Simulation summary

When ZrNbMn2B8 (space group P2/m) is calculated with DFT-r2SCAN, the largest atomic moment is 2.01 μB, the magnetisation is 0.00 T, the size of the spin polarisation at Fermi level is 0.00 % and the lead of parallel spins over the best other order is -16 meV per magnetic atom.

When TiAsO3 (space group P21/c) is calculated with r2SCAN+U+rVV10, the volume is 12.7 Å³/atom.

We ran r2SCAN+U on CrP2O7 (space group P-1) and found that its formation energy is -2.29 eV/atom.

When V6InSn (space group Pm-3) is calculated with DFT-PBEsol, the density is 7.60 g/cm³, the energy above competing phases is 74 meV/atom and the states at Fermi level is 2.13 per eV per atom.

When NiCO3·5H2O (space group P-1) is calculated with r2SCAN+rVV10, the calculated band gap is 3.17 eV.

We ran r2SCAN+rVV10 on KP (space group P212121) and found that its volume is 27.2 Å³/atom. As measured, it has a volume of 27.59 Å³/atom (diffraction).

When HfTaFe4 (space group F-43m) is calculated with DFT-r2SCAN, the magnetic moment is 1.24 μB/atom.

We ran r2SCAN+rVV10 on PtIrBr7 (space group P-1) and found that its calculated band gap is 0.30 eV.